crystal, symmetry, system, method, remark, result, lab value
Cu2CoSnSe4, I-42m, "+2.4% biaxial strain in the (110) plane, other dimensions held", DFT (r2SCAN), -, N(E) within ~0.2 eV of E_F 0.178 states/eV per atom; spin polarization P close to the Fermi level 1.61 %; largest single-site spin moment (m_max) 2.259 μB, -
AlP, No. 194, -, DFT-PBE, -, N(E) within ~0.2 eV of E_F 0.143 states/eV per atom; ΔE relative to the ZB phase 280.9 meV per atom, -
CGe7, No. 146, -, DFT (r2SCAN), -, N(E) within ~0.2 eV of E_F 0.168 states/eV per atom, -
MoWO5, Amm2, -, DFT-PBE, -, N(E) within ~0.2 eV of E_F 0.293 states/eV per atom; spin polarization P close to the Fermi level 5.94 %, -
InMgRuZr, No. 99, "ε_[110] = +1.5%, uniaxial", DFT-PBEsol, -, N(E) within ~0.2 eV of E_F 0.495 states/eV per atom; average electron speed at the Fermi level 4.240 10⁵ m/s; strain energy per atom 1.570 meV per atom; stress along the uniaxial loading direction (positive for tension) 1.893 GPa, -
cubic perovskite BaMoO3, Pm-3m, -2% biaxial strain in the (110) plane, TPSS, "doubtful: the k-mesh, or the interpolation on it, may be too coarse", N(E) within ~0.2 eV of E_F 0.360 states/eV per atom, -
MnNi2Pt, No. 25, "biaxial ε_∥ = -1%, (001) plane", DFT (LDA), -, N(E) within ~0.2 eV of E_F 1.282 states/eV per atom; average electron speed at the Fermi level 2.139 10⁵ m/s; spin polarization P close to the Fermi level 10.39 %; largest single-site spin moment (m_max) 3.239 μB, -
CaGe2, P63mc, -, DFT-PBE, -, N(E) within ~0.2 eV of E_F 0.113 states/eV per atom, -
C4Nb2TaTi, No. 10, "ε_[100] = +3%, uniaxial", DFT (r2SCAN), -, N(E) within ~0.2 eV of E_F 0.337 states/eV per atom; strain energy per atom 14.61 meV per atom; stress along the uniaxial loading direction (positive for tension) 14.21 GPa, -
Sr2CuWO6, Fm-3m, at 2 GPa, DFT-PBE, -, N(E) within ~0.2 eV of E_F 0.197 states/eV per atom; spin polarization P close to the Fermi level -96.22 %; largest single-site spin moment (m_max) 0.636 μB, "Sr2CuWO6 (I4/m): ordered moment = 0.57 μB (for Cu, at 3 K, by neutron diffraction, on a powder)"
ordered Ru2Hf0.5Zr0.5Si2, No. 123, -, SCAN, -, N(E) within ~0.2 eV of E_F 0.336 states/eV per atom, -
GaGe2SbTe5, P3m1, -, DFT (LDA), -, N(E) within ~0.2 eV of E_F 0.294 states/eV per atom, -